Calculated properties

Q: What does LDA give for Sn-alloyed anatase TiO<sub>2</sub> with 1 Sn on the Ti sublattice per 8 formula units (film orientation: (101), biaxial strain: 0%, space group: P-42m, axes: ideal anatase cell) (remark: not checked against measurements)?
A: The a is 3.758 Å, the length of lattice vector b is 3.758 Å, the lattice constant c is 9.668 Å and the formula-unit volume is 34.13 Å^3.

Measurements on Hf2Si (I4/mcm) find a = 6.553, c = 5.186 Å (polycrystal, X-ray powder diffraction).
Task: estimate the r2SCAN result for dihafnium silicide [I4/mcm].
Answer: a 6.557 Å and lattice constant c 5.171 Å

Task: estimate the r²SCAN+rVV10 result for polar orthorhombic (Pca21) HfO2 with Nd on 6.25% of the cation sites and compensating vacancies on 1.56% of the O sites ((111) film at +2% biaxial strain, one quasi-random Hf30Nd2O63 cell) (remark: not checked against measurements).
Answer: lattice constant a 5.301 Å, unit-cell dimension along the b axis 5.085 Å and c 5.115 Å

Task: estimate the LDA result for Mg/Mo co-substituted wurtzite AlN with cation-site fractions of 37.5% Mg and 12.5% Mo (no applied stress, one SQS realization with cell contents Al<sub>24</sub>Mg<sub>18</sub>Mo<sub>6</sub>N<sub>48</sub>) (remark: not checked against measurements; an electronic state is unsure).
Answer: lattice constant a 3.253 Å and c 4.912 Å

Task: estimate the LDA result for w-BeO:Mg with Mg at 50% of cation sites (no applied stress, one SQS realization with cell contents Be<sub>24</sub>Mg<sub>24</sub>O<sub>48</sub>) (remark: not checked against measurements).
Answer: lattice constant a 3.017 Å and c 4.493 Å

Q: What does LDA give for sphalerite-structure AlN:Y (50 at.% of cations) (no applied stress, one SQS realization with cell contents Al<sub>24</sub>Y<sub>24</sub>N<sub>48</sub>) (remark: not checked against measurements)?
A: The lattice constant a is 4.749 Å.

Task: estimate the PBEsol result for Mg/W co-substituted wurtzite AlN with cation-site fractions of 6.25% Mg and 2.08% W (no applied stress, one SQS realization with cell contents Al<sub>44</sub>Mg<sub>3</sub>WN<sub>48</sub>) (remark: not checked against measurements).
Answer: lattice constant a 3.139 Å and c 4.994 Å

Q: What does LDA give for perovskite (BaTiO<sub>3</sub>)_8 containing 4 substitutional Hf at Ti positions (1 SQS, stress = 0, SG Cc, pseudocubic a ≤ b ≤ c) (remark: not checked against measurements)?
A: The a is 4.044 Å, the length of lattice vector b is 4.046 Å, the lattice constant c is 4.046 Å, the formula-unit volume is 66.21 Å^3 and the mean interoctahedral B–X–B bond angle is 175.9 °.

Task: estimate the r2SCAN result for Mg/Si co-substituted wurtzite Al<sub>0.75</sub>Sc<sub>0.25</sub>N with cation-site fractions of 4.17% Mg and 4.17% Si (no applied stress, one SQS realization with cell contents Al<sub>32</sub>Sc<sub>12</sub>Si<sub>2</sub>Mg<sub>2</sub>N<sub>48</sub>) (remark: not checked against measurements).
Answer: lattice constant a 3.227 Å and c 5.009 Å

Q: What does LDA give for TiO<sub>2</sub> with a rutile-type crystal structure ((101) film strained 25% of the way to the lattice of WO2, space group P21/c, the ideal rutile cell's axes) (remark: not checked against measurements; its symmetry isn't settled)?
A: The a is 4.558 Å, the length of lattice vector b is 4.629 Å, the lattice constant c is 2.910 Å, the formula-unit volume is 30.69 Å^3 and the largest departure of a unit-cell angle from 90° is 1.0 °.

Q: What does r²SCAN+rVV10 give for polar Pca2₁ Hf<sub>0.5</sub>Zr<sub>0.5</sub>O<sub>2</sub> containing Cd on 6.25% of cation sites together with compensating O-site vacancies on 3.12% of O sites (no applied stress, one SQS realization with cell contents Hf<sub>15</sub>Zr<sub>15</sub>Cd<sub>2</sub>O<sub>62</sub>) (remark: not checked against measurements)?
A: The lattice constant a is 5.250 Å, the unit-cell dimension along the b axis is 5.039 Å and the c is 5.101 Å.

Q: What does PBEsol give for RP-structured Sr<sub>3</sub>Zr<sub>2</sub>O<sub>7</sub> ((001) film at +2% biaxial strain, space group Cmc21, the ideal Ruddlesden-Popper cell's axes a ≤ b) (remark: not checked against measurements)?
A: The a is 4.185 Å, the length of lattice vector b is 4.185 Å, the lattice constant c is 20.411 Å, the formula-unit volume is 178.74 Å^3 and the mean interoctahedral B–X–B bond angle is 158.2 °.